DFT results

We ran PBE+D3 on Zr₅Pb₃ (P6₃/mcm) and found that its lattice constant a is 8.559 Å and its lattice constant c is 5.794 Å. Experimentally, it has a = 8.53 Å (Mn5Si3 type).

When KSi2P3 (C2/c) (on the r2SCAN structure) is calculated with CAM-B3LYP, the calculated band gap is 4.5 eV.

When rock-salt strontium selenide (Fm3̄m) is calculated with revPBE+D3 (remark: without LO-TO splitting), the highest zone-center phonon frequency is 141 cm⁻¹. Measurements on it find a zone-centre TO phonon of 141 cm⁻¹.

We ran G₀W₀@r2SCAN, plus r2SCAN's shift by spin-orbit coupling on inverse spinel magnesium indium sulfide (Imma) (based on the r2SCAN crystal structure) and found that its calculated band gap is 2.3 eV.

When Y₅Sn₃ (P6₃/mcm) is calculated with HSE06 hybrid DFT, the volume is 28 Å³ per atom. Measurements on it find a volume of 28.03 Å³/atom (diffraction).

We ran revPBE on AlB2-type niobium diboride (P6/mmm) and found that its formation energy is -0.7 eV per atom. In the lab, it shows a formation enthalpy of -180 kJ/mol (give or take 0.016, one of five measurements, from −0.60 to −0.85 eV, at 298 K).

We ran DFT-LDA on LaCuOSe (lanthanum copper oxyselenide) (P4/nmm) and found that its formation energy is -2.2 eV per atom.

When Pr2Te4O11 (C2/c) is calculated with HSEsol, the lattice constant a is 12.569 Å, the lattice constant b is 5.231 Å, the lattice constant c is 16.273 Å and the cell angle β is 105.41 degrees.

We ran GGA-PBEsol on Eu₂W₃O₁₂ (europium(III) tungstate) (C2/c) and found that its net magnetic moment is 0.7 μB per atom.

We ran r2SCAN+rVV10 on alpha-GeSe (Pnma) and found that its lattice constant a is 10.957 Å, its lattice constant b is 3.798 Å and its lattice constant c is 4.547 Å. Experiment gives it a = 10.84 Å (orthorhombic layered alpha phase, powder, Pnma setting, X-ray diffraction reference card, on the paper's own axes).

We ran LAK on vacancy-ordered double perovskite Rb2SnBr6 (Fm-3m) (on the r2SCAN+rVV10 structure) and found that its calculated least direct gap is 1.89 eV.

We ran PBEsol with ACBN0's U's on rhombohedral bismuth triiodide (structure relaxed with r2SCAN+rVV10) and found that its calculated band gap is 3.2 eV. Experiment gives it a band gap of 1.7 eV (direct).

We ran AM05 on HgTe (mercury telluride) (F4̄3m) and found that its elastic constant C33 is 50.3 GPa, its elastic constant C44 is 21.9 GPa and its elastic constant C66 is 21.9 GPa. In the lab, HgTe (F-43m) shows a C44 of 20.4 GPa (single crystal, 290 K).

When Li2SO4·H2O (P21) is calculated with optB86b-vdW, the volume is 10 Å³ per atom. In experiments on it, the volume is 10.33 Å³/atom (diffraction).

We ran PET-OMATPES (a learned potential that was trained on r2SCAN), at its own relaxed structure and not DFT's on KFeO₂ (potassium ferrite) (Pbca) and found that its formation energy is -1.7 eV per atom. Measurements on KFeO2 (Pbca) find a formation enthalpy of -691 kJ/mol (298 K, thermochemical tables).

We ran HISS on B2 thallium bromide (structure relaxed with r2SCAN+rVV10) and found that its calculated band gap is 2.7 eV. When it is measured, the band gap is 2.7 eV (CsCl type, approximate).

We ran LAK on hetaerolite (zinc manganite) and found that its volume is 11 Å³ per atom. As measured, it has a volume of 10.80 Å³/atom (diffraction).

When CePt (Cmcm) is calculated with r2SCAN0 (remark: in its own antiferromagnetic order), the net magnetic moment is 0.0 μB per atom.

When HgCl₂ (mercuric chloride) (Pnma) (structure relaxed with r2SCAN+rVV10) is calculated with evGW0, the calculated least direct gap is 5.50 eV. Experimentally, it has a band gap of 4.4 eV.

When NASICON-type RbTi₂(PO₄)₃ is calculated with PBE+D3, the lattice constant a is 8.366 Å and the lattice constant c is 23.770 Å. Measurements on RbTi2(PO4)3 (R-3c) find a = 8.29, c = 23.53 Å (295 K, diffraction).

We ran GGA-PBEsol on Rb₂Zn₃(SeO₃)₄ (P2₁/c) and found that its volume is 18 Å³ per atom. When it is measured, the volume is 17.32 Å³/atom (293 K, diffraction).

We ran GGA-PBE on CsHoZnTe₃ (Cmcm) and found that its volume is 37 Å³ per atom. Experimentally, CsHoZnTe3 (Cmcm) has a volume of 35.31 Å³/atom (153 K, diffraction).

We ran OFR2, Reuss's bound, as under hydrostatic pressure on rhombohedral arsenic and found that its bulk modulus is 42 GPa. When it is measured, the bulk modulus is 41.2 GPa (single crystal, single-crystal X-ray diffraction in helium at room temperature).

When LiCa₃OsO₆ (R3̄c) is calculated with HSE06, corrected for spin-orbit coupling, the formation energy is -2.3 eV per atom.